Calculated properties

## CoF6In [R-3]
r²SCAN results
remark: doubtful: the run may have ended in a false, metastable or unconverged electronic or spin state
DOS within ~0.2 eV of E_F: 0.658 states/eV per atom
spin polarization near the Fermi level: -100 %

## tetragonal O4SrW, uniaxially strained by -0.8% along [110]
HSE06 results
calculated direct band gap: 6.061 eV

## CsInSe2 [C2/c]
HSEsol results
calculated bandgap: 2.84 eV
observed: CsInSe2 (phase not stated): band gap = 2.81 eV

## CaMg2Cd2 [I4/mmm], on the lattice of CaMg2Zn2
HSE12s results
remark: without LO-TO splitting
top zone-centre optical mode: 280 1/cm

## AgAuCl6 [R-3], ε_biax = -1% in the (0001) plane
LDA results
calculated bandgap: 0.00 eV

## BeS5Zn4 [R3m]
GGA-PBEsol results
Θ_D (elastic): 390.5 K

## BiIn2Se [R-3m]
HSE06 results
average volume per atom: 27.7 Å³ per atom

## ordered In0.6Al0.4P [I-4m2], ε_biax = +1% in the (001) plane
GFN1-xTB (tight binding) results
strain-induced change in total energy: 1.147 meV per atom
average in-plane stress (tensile positive): 0.762 GPa

## Rh3Zn [P6_3/mmc]
r²SCAN results
ρ_ab (phonon-limited, 300 K): 25.40 μΩ·cm
e-ph resistivity at room temperature (I ∥ c): 50.13 μΩ·cm
λ_e-ph: 0.490
electron MFP at room temperature: 3.844 nm

## FeHfInIr [F-43m]
r²SCAN results
lattice parameter a: 6.343 Å
mass per unit volume: 14.09 g/cm^3
average nearest-neighbor distance: 2.746 Å
distance from iron to the closest atom in its first coordination shell: 2.746 Å
longest Fe–X distance (X = first-shell neighbor): 2.746 Å

## B2NP [P3m1], under 16 GPa
SCAN results
calculated bandgap: 0.21 eV

## cubic BN, uniaxially strained by -2.4% along [001]
GGA-PBEsol results
remark: without LO-TO splitting
top zone-centre optical mode: 1078 1/cm
observed: unstrained BN (zinc blende, F-43m): highest zone-centre phonon = 1055 cm⁻¹ (UV Raman)

## Cu2VZn3 [P4/mmm]
GGA-PBEsol results
bulk resistivity at room temperature: 10.9 μΩ·cm

## Br2Cl4K2Mn [I4/mmm]
DD-r2SCANH results
calculated bandgap: 2.08 eV

## Cd3PbS6Sn2 [Pm]
r²SCAN results
average volume per atom: 23.3 Å³ per atom

## O6PbV2 [C2/m]
MACE-MPA-0 (machine-learned potential) results
remark: doubtful: it relaxed to a cell whose proportions differ from the given one's by over 8%
average volume per atom: 17.9 Å³ per atom